Computed values

Y₄ZnGa₃ in Pmm2, neutral Zn_Y center (next to 6 Ga and 1 Zn), 32-atom host supercell; r2SCAN meta-GGA; density of states within about 0.4 eV of the Fermi level: 0.766 states/eV per atom
Na₂UO₃ in C2/m, (0 1 0) surface plane, 5.1 Å thick film; HISS; calculated band gap: 1.20 eV
CsMnBiCl₆ in P312; DFT (PBEsol); largest spin moment on one atom: 4.437 μB
silicon disulfide (SiS₂) in P2₁/c, Bi_Si center, 1-in-12 replacement; rVV10; substitution energy: 2.59 eV
Ca₂AlGeAs in P1̄, P_As center, 1-in-6 replacement; HSE06 hybrid DFT; calculated widest gap near the Fermi level: 0.369 eV; calculated gap between filled and empty levels: 0.369 eV
Au3InSbBi in P21/m, (010) surface, 8.2 Å film; DFT (PBEsol); surface energy: 0.49 J/m2
TaRh in P2/m, (0 0 1) surface plane, 18.1 Å thick film; TM; density of states within about 0.2 eV of the Fermi level: 0.907 states/eV per atom
Zr₂Ta₂Rh in I4/mmm, (1 0 1) surface plane, 13.0 Å thick film; HSE06 hybrid DFT; calculated band gap: 0.00 eV
Ti₂NbAl₃ in P3̄m1, (112̄0) surface plane, 6.8 Å thick film; DFT (PBEsol); calculated band gap: 0.00 eV
MoRh₂ in Pnma; PET-OMat-S (machine-learned potential); shear modulus (Hill average): 123.2 GPa; Young's modulus (Hill average): 319.1 GPa; Poisson's ratio (Hill average): 0.295; longitudinal speed of sound in a polycrystal: 6.052 km/s; transverse speed of sound in a polycrystal: 3.266 km/s; elastic Debye temperature: 445.5 K
CdZn₃S₃Se in P3m1, neutral V_Zn center (next to 4 S), pure-element reservoirs, 32-atom supercell; TM (remark: doubtful: it includes the strain energy of another functional's geometry); formation energy: 3.60 eV
Ba₂HfS₂Se₂ in I4/mmm, (0 0 1) surface plane, 16.2 Å thick film; DFT-LDA; ionization energy: 4.89 eV
Y₅ScAl₄ in P4/mmm, (1 1 0) surface plane, 10.1 Å thick film; HSE12; calculated band gap: 0.00 eV
Ta₂Pd₉Te in P4/mmm, neutral Oᵢ center, 24-atom host supercell; r2SCAN meta-GGA; density of states within about 0.4 eV of the Fermi level: 0.395 states/eV per atom
MgZnO₂ in P4/nmm, (1 0 0) surface plane, 6.0 Å thick film; HSE06 hybrid DFT; calculated smallest direct gap: 2.390 eV; vs measured: MgZnO2 (alloy, P63mc): band gap 4.5 eV (film)
Au4Ga3Sn3 in P3m1, neutral Au vacancy (site 1 of 4), 40-atom cell; HISS; density of states within about 0.4 eV of the Fermi level: 0.298 states/eV per atom
ZrCoSi in Pnma, Ge_Si center, 25% Ge doping; DFT-LDA; density of states within about 0.4 eV of the Fermi level: 0.723 states/eV per atom
CrPtPdNi in F222; DFT (PBEsol); lattice constant a: 5.338 Å; lattice constant b: 5.343 Å; lattice constant c: 7.334 Å
Ti₄PdS₈ in I4̄m2, neutral Pd_Ti center, 26-atom host supercell; HSE06 hybrid DFT; calculated gap between filled and empty levels: 0.195 eV; calculated widest gap near the Fermi level: 0.200 eV
MgInVCl6 in P312, neutral Cl vacancy, 27-atom cell, from the pure elements; DFT-LDA (remark: doubtful: it includes the strain energy of another functional's geometry); formation energy: 2.79 eV
Zr₂AuAl₂ in P4/mbm; PET-OMat-S (machine-learned potential); elastic constant C44: 100.4 GPa; Poisson's ratio (Hill average): 0.215; longitudinal speed of sound in a polycrystal: 5.302 km/s; transverse speed of sound in a polycrystal: 3.193 km/s; elastic Debye temperature: 394.1 K
1T-hafnium ditelluride; SCAN (remark: doubtful); density of states within about 0.4 eV of the Fermi level: 0.200 states/eV per atom
Ga3Al2As4Sb in Cm, (010) surface, 8.2 Å film; DFT (PBEsol); surface energy: 0.67 J/m2
sodium copper trifluoride (NaCuF₃) in Pnma, (1 0 0) surface plane, 11.1 Å thick film; HSE06 hybrid DFT; calculated band gap: 4.21 eV
Hg₂ZnSe₃ in P3m1, neutral V_Hg center (site 1 of 2), pure-element reservoirs, 24-atom supercell; SevenNet-l3i5 (machine-learned potential); formation energy: 1.32 eV
Zr₂TiZn₃ in P4/mmm; PET-MAD-S 1.6 (machine-learned potential); bulk modulus: 109 GPa
AgCu₆ in Immm, (1 0 0) surface plane, 6.6 Å thick film; r2SCAN meta-GGA; mean distance to the nearest neighbour: 2.478 Å; distance between the film's outermost nuclei: 5.614 Å; shortest distance between two atoms: 2.428 Å
PuPd₂Si₂ in I4/mmm; PBEsol+SOC (remark: not the ground state); net magnetic moment: 0.93 μB/atom
Ti₃Sn in Cmcm, (0 1 0) surface plane, 15.6 Å thick film; HSEsol; density of states within about 0.2 eV of the Fermi level: 0.699 states/eV per atom
Be₆SeS₅ in P31m; HSE06+D3; volume: 16.2 Å³/atom
YScAs in P4/nmm, (1 0 1) surface plane, 10.8 Å thick film; r2SCAN meta-GGA; density of states within about 0.2 eV of the Fermi level: 1.129 states/eV per atom
AgBS₂ in C2/c, (0 0 1) surface plane, 6.9 Å thick film; HSEsol; calculated band gap: 3.13 eV